Computed values

crystal	space group	method	remark	V/N [Å³ per atom]	measured
ZnSiO3	No. 161	HSE	-	8.4	ZnSiO3 (C2/c): volume 11.05 Å³/atom (diffraction)
Pt4Sn	No. 87	PET-OMat-S (machine-learned potential)	-	16.6	-
Sc2Ti2CBi2	No. 139	PET-MAD-S 1.6 (machine-learned potential)	-	19.7	-
SrBi2S6	No. 162	HSE	-	27.9	-
ordered PbTe0.5S0.5	No. 47	GAM	-	33.7	-
MoW5Ir4Ni2	No. 8	MACE-MPA-0 (machine-learned potential)	-	14.5	-
MgHg2Zn2Te5	R3m	PET-OMAD-S (machine-learned potential)	-	31.6	-
InGa3Al4Sb7As	No. 1	GGA-PBEsol	-	28.9	-
CsTlCu2Cl4	No. 23	GGA-PBEsol	-	29.6	-
Nb6AlGa	Pm-3	PET-OMat-S (machine-learned potential)	-	17.6	-
Zr2Sb	No. 139	PET-OMAD-S (machine-learned potential)	-	21.9	-
Cu2Al	No. 141	EAM (force field)	-	12.3	-
spinel MgSc2Se4	No. 227	PET-MAD-S 1.6 (machine-learned potential)	-	24.9	-
Cu2NiIn	No. 129	HSE	-	13.7	-
Ba8Cu3Au3Zn2	No. 42	GGA-PBEsol	-	32.3	-
MnFeCo20Ni2	Amm2	PET-OMat-S (machine-learned potential)	-	10.8	-
Ta2CrFe3	No. 166	r²SCAN	doubtful	13.6	-
A15 V3Pd	-	SOGGA	-	13.3	volume 13.96 Å³/atom (diffraction)
NaGeP	No. 186	PET-OMAD-S (machine-learned potential)	-	21.3	-
Sr5Nb3VO15	P3m1	HSE	-	12.9	-
Mn3CuFe2Ge6	No. 12	r²SCAN	-	15.0	-
Zr2Ru2IrRh3	No. 69	GGA-PBEsol	-	15.0	-
Ni5Au	Cmmm	r²SCAN	doubtful	11.8	-
Pt8Cu3AgGa4	No. 71	r²SCAN	-	14.3	-
LaMoN3	No. 11	GGA-PBEsol	-	16.5	-
Ti6BP2	No. 189	r²SCAN	-	14.0	-
SiGe	C2/m	GGA-PBEsol	-	21.4	-
anti-Ruddlesden-Popper Sr4Sb2O	I4/mmm	MACE-MPA-0 (machine-learned potential)	-	31.0	-
ScHf4Zn5	No. 123	PET-OMAD-S (machine-learned potential)	-	17.5	-
Ni2In5Au3Ag2	No. 44	PET-OMat-S (machine-learned potential)	-	18.9	-
Bi2Se2Te	No. 71	CHGNet 0.3.0 (machine-learned potential)	-	35.1	Bi2Se2Te (R-3m): volume 29.43 Å³/atom (diffraction)
Sr3CaGe2S8	No. 5	GGA-PBEsol	-	26.5	-